{"compound": "SnC7", "space_group": "P-43m", "method": "GFN1-xTB (tight binding)", "average volume per atom [Å3/atom]": 7.5}
{"compound": "FePtNi2", "space_group": "Pmm2", "method": "PBEsol", "formation energy from the elements [eV/atom]": -0.11}
{"compound": "stannic oxide", "space_group": "I4/m", "system": "+1.6% uniaxial strain parallel to [001]", "method": "rigid-ion Morse (force field)", "average volume per atom [Å3/atom]": 15.2, "experiment": "unstrained SnO2 (P42/mnm): volume 11.92 Å³/atom (diffraction)"}
{"compound": "In4PAs3", "space_group": "Amm2", "method": "GFN1-xTB (tight binding)", "average volume per atom [Å3/atom]": 27.7}
{"compound": "CsNiFeAs2", "space_group": "I-4m2", "method": "PET-OMat-S (machine-learned potential)", "remark": "without LO-TO splitting", "highest phonon wavenumber at q = 0 (without LO–TO splitting) [cm⁻¹]": 285}
{"compound": "AuGaSe2", "space_group": "P-3m1", "method": "PET-OMat-S (machine-learned potential)", "remark": "without LO-TO splitting", "highest phonon wavenumber at q = 0 (without LO–TO splitting) [cm⁻¹]": 153}
{"compound": "MnCo7", "space_group": "P4/mmm", "system": "-1.2% (001) biaxial strain", "method": "PBEsol", "a [Å]": 3.426, "cell length c [Å]": 7.015, "density [g/cc]": 9.425, "mean distance to the closest neighbouring atom [Å]": 2.423, "shortest Co–neighbor distance in the first coordination shell [Å]": 2.423, "distance from cobalt to the furthest atom in its first coordination sphere [Å]": 2.453}
{"compound": "In4S5Se", "space_group": "C2", "system": "uniaxial ε_[100] = +1%, ε⊥ = 0", "method": "LDA", "lowest zone-center optical phonon frequency (negative if imaginary) [cm⁻¹]": 59.18}
{"compound": "SnSiO3", "space_group": "R32", "method": "MACE-MPA-0 (machine-learned potential)", "lowest zone-center optical phonon frequency (negative if imaginary) [cm⁻¹]": -65.08}
{"compound": "zinc-blende InP", "space_group": "F-43m", "system": "-2.25% uniaxial strain along [110], other dimensions held", "method": "PBEsol", "lowest zone-center optical phonon frequency (negative if imaginary) [cm⁻¹]": 302.2}
{"compound": "β-germanium(IV) nitride", "system": "uniaxial ε_[1-100] = +2.25%, ε⊥ = 0", "method": "PBEsol", "elastic strain energy [meV per atom]": 5.605, "tension-positive uniaxial stress [GPa]": 6.555}
{"compound": "Mo4SeTe7", "space_group": "P3m1", "system": "+1% biaxial strain in the (0001) plane", "method": "LDA", "elastic strain energy [meV per atom]": 2.575, "⟨σ∥⟩ (tension positive) [GPa]": 1.673}